Computed values

Q: What does r2SCAN+rVV10 give for In2GaAlAs4 [R3m]?
A: The cell volume per atom is 25.3 A^3/atom.

Q: What does GGA-PBEsol give for LiTiPt2(2 2 1) [Fm-3m]?
A: The WF is 4.19 eV.

Q: What does HSE give for ZnB2O4 [C2/c]?
A: The computed energy gap is 6.54 eV.

Q: What does HSE give for Ca3ZnO4 [P3_121]?
A: The computed energy gap is 4.36 eV.

Task: estimate the HSE result for Cu2RhSiSe4 [I-42m].
Answer: cell volume per atom 21.5 A^3/atom

Task: estimate the r²SCAN result for FeGaBSe4 [I-4].
Answer: maximum local magnetic moment 3.33 μB, saturation magnetization 0.00 T and energy change from FM to the most stable non-FM ordering -11 meV per magnetic atom

Q: What does HSE give for Pb2ZrO4 [P4_2/mbc]?
A: The computed minimum direct band gap is 3.41 eV, the computed band gap with SOC is 3.25 eV, the ρ_calc is 7.36 g/cm³ and the formation energy with respect to competing phases is 11 meV/atom.

Task: estimate the the Bethe-Salpeter equation (on r2SCAN's bands, from HSE06's gap) result for InAlCl4 [P2_1/c] (gap: HSE06).
Answer: optical gap (first bright exciton, based on the HSE06 fundamental gap) 4.17 eV

Task: estimate the GGA-PBEsol result for Nb12Si11B [Amm2].
Answer: ρ_calc 6.70 g/cm³, formation energy with respect to competing phases 88 meV/atom and D(E_F) 0.51 per eV per atom

Q: What does r²SCAN give for Zr2BN [P63/mmc]?
A: The formation energy from the elements is -1.37 eV per atom.

Task: estimate the r2SCAN+U result for Ni6WO9 [R-3].
Answer: formation energy from the elements -1.40 eV per atom

Q: What does r²SCAN give for Mg7VO8(1 0 0) [Fm-3m]?
A: The specific surface energy is 3.06 J/m².

Q: What does r2SCAN+rVV10 give for SnGe2I6 [Fdd2]?
A: The net magnetic moment μ is 0.00 μB/atom.

Q: What does r²SCAN give for ZnPt2Ru3O12 [Cmm2]?
A: The formation energy from the elements is -1.01 eV per atom.

Task: estimate the r2SCAN+rVV10 result for VO2F(0 1 0) [Cmcm].
Answer: E_vac − E_VBM 9.22 eV

Q: What does r2SCAN+U+rVV10 give for O3-CoO2?
A: The net magnetic moment μ is 0.00 μB/atom.

Task: estimate the r2SCAN+rVV10 result for KTaMoSe4 [Pmm2].
Answer: net magnetic moment μ 0.00 μB/atom

Task: estimate the r²SCAN result for LiTi2Ta6Nb10C15S6 [P31m].
Answer: ρ_calc 8.05 g/cm³, formation energy with respect to competing phases 45 meV/atom, atomisation energy per atom 7.24 eV per atom and D(E_F) 0.22 per eV per atom

Task: estimate the r²SCAN result for Pd3Ga [P6_3/mmc].
Answer: ρ_calc 10.99 g/cm³, formation energy with respect to competing phases 58 meV/atom, atomisation energy per atom 4.23 eV per atom and D(E_F) 0.69 per eV per atom

Task: estimate the r²SCAN result for Zn4Ti3Ge3O16 [R32].
Answer: bulk modulus B 147 GPa

Task: estimate the r²SCAN result for PaOs2Si2 [I4/mmm] (remark: the magnetic order is undecided).
Answer: net magnetic moment μ 0.04 μB/atom

Q: What does r²SCAN give for Ba2V2O7(1 0 0) [P-1]?
A: The specific surface energy is 0.46 J/m².

Task: estimate the r2SCAN+rVV10 result for a (1 1 0) slab of (CO2)2(SO3) [C2].
Answer: specific surface energy 0.11 J/m²

Task: estimate the r²SCAN result for Zr2TeO6 [P21/c].
Answer: net magnetic moment μ 0.00 μB/atom

Task: estimate the r²SCAN result for Gd2Zr2O7 [Cc].
Answer: modulus of rigidity (G) 78 GPa and modulus of elasticity 205 GPa
In experiments on Gd2Zr2O7 (Fd-3m), the shear modulus is 92 GPa (ultrasonic pulse-echo). In experiments on Gd2Zr2O7 (phase not stated), the Young's modulus is 234.3 GPa (298 K).

Task: estimate the r²SCAN result for Na4Li5Mg6GaSb8O32 [I-4].
Answer: cell volume per atom 11.6 A^3/atom

Q: What does r2SCAN, against HSE06's band edges give for the H(i) defect in LiGaZrSn2Ta2O13 [C222_1]?
A: The donor ionization energy is 0.11 eV, the depth of the deepest CTL from the closest band edge is 0.11 eV, the acceptor ionization energy ΔE_A from the valence band edge is 3.98 eV and the formation energy of interstitial H⁺ with the Fermi level at the valence band maximum (H2 gas reference) is -2.20 eV.

Q: What does r²SCAN give for MgRh2Ge2(11-20) [P-3m1] (remark: on (11−20), next to Mg and Rh)?
A: The energy of dissociatively adsorbed H2 with adjacent fragments, using the r²SCAN functional is -0.63 eV.

Q: What does r²SCAN give for RhIrB2(0 0 1) [C2/m] (remark: on (001), O next to B, H to B and Rh)?
A: The E_a(H2O* dissociation, r2SCAN) is 0.37 eV and the energy of the H2O dissociation transition state with the r2SCAN functional is -0.2 eV.

Task: estimate the rev-vdW-DF2 result for Cs2Th2As3 [P-3m1].
Answer: net magnetic moment μ 0.00 μB/atom

Task: estimate the HSE result for CuInSi2As4 [I-4].
Answer: computed energy gap 1.36 eV

Task: estimate the r²SCAN result for HfFe2B4 [Immm].
Answer: formation energy from the elements -0.49 eV per atom